At the rigid-ion Morse (force field) level, Ba3ZrTi2O9 [P4mm] (at 5 GPa) shows a volume of 13 Å³/atom. At the DFT (PBE) level, Lu3InS4 [Pm-3m] shows a density of states within about 0.2 eV of the Fermi level of 0.332 states/eV per atom, a shear modulus (Hill average) of 31.78 GPa, a Young's modulus (Hill average) of 84.36 GPa, an elastic constant C11 of 194.8 GPa, an elastic constant C12 of 24.66 GPa and an elastic constant C44 of 14.05 GPa. At the DFT (PBEsol) level, a 2D form of Ge2SSe (in-plane ε_xx = ε_yy = +1.2%) shows an ionization energy of 4.6 eV. At the SevenNet-l3i5+D3(BJ) (machine-learned potential) level, BNO4 [I-4] shows a bulk modulus of 113 GPa. At the AM05 level, ZrC [#166] shows a volume of 17 Å³/atom. In experiments on ZrC (Fm-3m), the volume is 12.98 Å³/atom (298 K, diffraction). At the PET-OMat-S (machine-learned potential) level, Hf2NbCN2 [#107] shows a bulk modulus of 257 GPa. According to rVV10, RbKAl2F8 [#65] (remark: without LO-TO splitting) has a top optical phonon of 637 cm-1. According to SevenNet-0 (machine-learned potential), Rb2Sn2O5 [#123] has an elastic constant C44 of 32.45 GPa, a Poisson's ratio (Hill average) of 0.286, a longitudinal speed of sound in a polycrystal of 4.887 km/s, a transverse speed of sound in a polycrystal of 2.677 km/s and an elastic Debye temperature of 345.9 K.